DFT results

crystal	space group	system	functional	result	experiment
Zr2MoN3	P-62m, hexagonal	-	DFT-r2SCAN	ΔE_f -1.4 eV/atom	-
NaAlHfSe4	C2/m, monoclinic	-	DFT-r2SCAN	K_0 35 GPa	-
double perovskite Nd2ZnIrO6	-	-	DFT-r2SCAN	K_0 182 GPa	-
Be3WN4	Pmn21	-	the RPA on formation and cohesion (on r2SCAN's orbitals)	RPA-calculated E_form -0.87 eV/atom; atomisation energy per atom within the random phase approximation (RPA) 5.51 eV/atom	-
Cr2W2O9	Pmmn	-	DFT-HSE06	calculated band gap E_g 1.9 eV	-
Tl2MoO6	P2/c, monoclinic	-	DFT-r2SCAN	calculated density 8.30 g/cm3; E_coh per atom 4.35 eV/atom	-
La4Co3RhGe4	P-42m	double counting: fixed, kelvin: 600	PBEsol+DMFT at 600 K with a fixed double counting	share of the density of states projected onto magnetic ions at the poorer gap edge in dynamical mean-field theory (0 if there is no gap or a wide band sets it) 0.00 %	-
HfTiFe4	F-43m	-	DFT-r2SCAN	modulus of rigidity 92 GPa; Young's modulus E 230 GPa	-
GaSe	P2_1/c, monoclinic	-	vdW-DF-cx	ΔE_f -0.5 eV/atom	GaSe (phase not stated): formation enthalpy -161.2 kJ/mol
TiRuO4	I4_1md, tetragonal	-	DFT-r2SCAN	volume per atom 11 Å³ per atom	-
SrAl2O4	P63	-	DFT-HSE06	calculated minimum vertical gap between the valence and conduction bands 5.83 eV	SrAl2O4 (P21): band gap 6.5 eV
MgScCl4	P3m1, trigonal	-	DFT-HSE06	calculated band gap E_g 0.8 eV	-